Q: What does DFT-r2SCAN give for interstitial F in Ca3Ga2Sn2 (Immm)?
A: The binding energy of one added F atom is 4.95 eV, the volume that one added F atom takes up is 4.9 Å³ and the change of the cell's net moment with one F atom added is 0.00 μB.

Q: What does RPA, on RPBE's structures give for the (101) face of magnesium palladium antimonide MgPd6Sb (P4/mmm)?
A: The adsorption energy of H in the RPA is -0.59 eV, the adsorption energy of CO in the RPA is -1.43 eV and the adsorption energy of H less that of CO in the RPA is 0.84 eV.

Task: estimate the DFT-r2SCAN result for the barium calcium cobalt iodide Ba2Ca4Co6I3 (P-6m2).
Answer: volume 26.0 Å³ per atom

Q: What does r2SCAN+rVV10 give for rock-salt lead selenide (Fm-3m) (spin polarization neglected)?
A: The volume is 28.9 Å³ per atom.
In experiments on PbSe (Fm-3m), the volume is 28.67 Å³/atom (298 K, diffraction).

Q: What does DFT-r2SCAN give for a neutral vacant Cu site (VCu) in Cu2HgSiSe3S (Cm)?
A: The change of the net moment by a vacancy is 0.00 μB.

Task: estimate the DFT-r2SCAN result for the (21-30) surface of HoOs2 (P63/mmc).
Answer: work function 3.65 eV

Q: What does DFT-r2SCAN give for the yttrium iron boride YFeB2 (Pnma)?
A: The net magnetic moment is 0.00 μB per atom.

Q: What does DFT-HSE06 give for the manganese tantalum oxide MnTaO4 (P-1)?
A: The largest atomic moment is 3.30 μB, the magnetisation is 0.00 T and the lead of parallel spins over the best other order is -17 meV per magnetic atom.